orthorhombic Li2SnTeO6 [#34] | DFT-HSE06 | calculated minimum direct energy gap 4.21 eV | calculated Eg (with SOC) 4.21 eV | calculated direct band gap with SOC 4.21 eV; vs observed: band gap = 4.0 eV
VMoIrSi [F-43m] | DFT-r2SCAN | color coordinate L* 83 | a* value -2 | color parameter b* 1 | CIELAB chroma C* 2